When tetragonal Al4GaN5 [I-4m2] is calculated with DFT (r2SCAN), the VRH shear modulus G is 129.5 GPa, the Hill Young's modulus E_H is 322.1 GPa, the C11 is 424.5 GPa, the C12 is 43.48 GPa and the C13 is 161.4 GPa.
When 4H-ZnS [P63mc] (+2% uniaxial strain along [0001], other dimensions held) is calculated with DFT (PBEsol), the static relative permittivity is 9.2. In the lab, unstrained ZnS (F-43m) shows a static permittivity of 8.9 (300 K, oscillator fit to infrared reflectivity).
When triclinic C8H6N2O2Te4 [P-1] is calculated with BEEF-vdW, the formation energy is 0.01 eV per atom.
When monoclinic CoAgNi6 [P2/m] is calculated with HSE12s, the magnetic moment per atom is 1.00 μB/atom.
We ran DFT (r2SCAN) on trigonal BiCo2F9 [P321] and found that its V/N is 13.3 Å³/atom.
When orthorhombic ScRh4In3 [Pmmm] (+3% [010] uniaxial strain) is calculated with CHGNet 0.3.0 (machine-learned potential), the energy relative to the unstrained structure is 2.478 meV atom⁻¹ and the stress along the uniaxial loading direction (positive for tension) is 1.566 GPa.
When monoclinic Mg6Te5Se [C2/m] (uniaxial ε_[010] = -3.6%, ε_⊥ = 0) is calculated with TASK, the reciprocal of the direction-averaged inverse hole effective mass is 0.382 m_0.
We ran SevenNet-0+D3(BJ) (machine-learned potential) on orthorhombic CdSnZn2O4 [Imm2] and found that its formation energy is -1.09 eV per atom.
We ran DFT (PBEsol) on Pb4GeS2Se3 [R-3m] (-1.5% biaxial strain in the (11-20) plane, other dimensions held) and found that its energy relative to the unstrained structure is 5.217 meV atom⁻¹ and its mean biaxial stress (tension positive) is -2.229 GPa.
We ran r2SCANh on monoclinic Hg3STe2 [C2] (ordering with C2 symmetry, 48% of pairs unlike) (remark: doubtful: it includes the strain energy of another functional's geometry) and found that its energy difference ΔE with respect to the C2 arrangement having 38% dissimilar-atom pairs is 7.137 meV atom⁻¹.
When 3R-WS2 [R3m] (+4.5% [1-100]/[11-20] shear strain) is calculated with GFN1-xTB (tight binding) (remark: doubtful), the m_e* is 0.91 m_0.
We ran DFT (PBEsol) on NaHg2GaSe3S [Cm] and found that its formation energy is -0.51 eV per atom.
When LiTaOsSn [F-43m] is calculated with MS0, the formation energy is -0.34 eV per atom.
When SrLa2HfO6 [R-3] is calculated with DFT (r2SCAN), the reciprocal of the direction-averaged inverse hole effective mass is 1.702 m_0, the VRH shear modulus G is 53.72 GPa, the Hill Young's modulus E_H is 137.2 GPa, the C11 is 219.8 GPa and the C12 is 99.45 GPa.
When rhombohedral CaGdPTe [R3m] is calculated with SevenNet-0 (machine-learned potential) (remark: without LO-TO splitting), the maximum zone-center phonon frequency (no LO-TO splitting) is 234 cm^-1.
We ran r2SCAN+D3(BJ) on monoclinic C10Cl4N4S4 [P21/c] and found that its frequency of the lowest Γ-point optical mode (negative values denote imaginary frequencies) is 26.48 cm^-1.